compound	symmetry	system	functional	remark	result	experiment
Ta2VC2	R-3m	-	GGA-PBEsol	-	unit-cell edge length a 3.066 angstrom; c-axis lattice parameter 21.50 angstrom; calculated density 12.43 g/cm^3; average distance from each atom to its closest neighbor 2.128 angstrom	a = 3.045, c = 21.81 Å (tetradymite type)
B2 CoAl	-	-	r2SCAN+rVV10	-	E_form -0.57 eV/atom	formation enthalpy = -26.4 kcal/mol (CsCl type)
PbGeMo₂Te₆	R3, no. 146	+3% (0001) biaxial strain	rev-vdW-DF2	-	strain perpendicular to the (0001) plane -4.042 %	-
Eu₂ZnSe₃	I4/mmm, no. 139	-	r²SCAN	-	magnetic moment 2.26 μ_B/atom	-
rutile (TiO₂)	-	+1% strain applied along the [001] axis	GGA-PBEsol	without LO-TO splitting	highest optical phonon frequency at Γ 792 cm^-1	unstrained TiO2 (rutile, P42/mnm): highest zone-centre phonon = 826 cm⁻¹ (B2g, highest Raman-active mode)
Mg2TiGeO6	R3	+1.6% uniaxial strain along [0001], other dimensions held	GGA-PBEsol	-	calculated electronic band gap 3.21 eV	-
cotunnite-type BaH₂	-	-	GGA-PBE	-	cell volume per atom 18.6 Å^3/atom	volume = 18.54 Å³/atom (diffraction)
MgZnO₂	P3m1, no. 156	at 6 GPa	GGA-PBEsol	-	static dielectric constant 7.1	-
α-Ti	-	ε_biax = +2.4% in the (0001) plane, all other strains zero	GGA-PBE	-	density of electronic states g(E) within roughly 0.2 eV on either side of the Fermi level 1.146 states/eV per atom; mean Fermi velocity ⟨v_F⟩ 2.629 10⁵ m/s; elastic strain energy 15.74 meV atom⁻¹; average of the two in-plane principal stresses (tension taken as positive) 5.541 GPa	-
SrCaZr₂O₆	P4/mmm, no. 123	-	HSE	-	calculated electronic band gap 4.87 eV	-
PdPtTe₂	R3m, no. 160	-	r2SCAN+rVV10	-	density of electronic states g(E) within roughly 0.2 eV on either side of the Fermi level 0.463 states/eV per atom; mean Fermi velocity ⟨v_F⟩ 8.011 10⁵ m/s	-
Sc₂Ti₂O₇	Fd3̄m, no. 227	-	mBJ	doubtful	directionally averaged hole effective mass (harmonic mean) 1.224 mₑ	-